First-principles data

crystal & space group & method & calculated minimum direct band gap [eV] & observed \\
\hline
wurtzite-derived Zn2SbN3 & Cmc21 & DFT-HSE06 & 1.51 & Zn2SbN3 (alloy, P63mc): band gap 1.55 eV (film, 4.25 K, near-band-edge photoluminescence) \\
defect chalcopyrite cadmium indium telluride & - & DFT-HSE06 & 1.67 & smallest direct gap 1.25 eV \\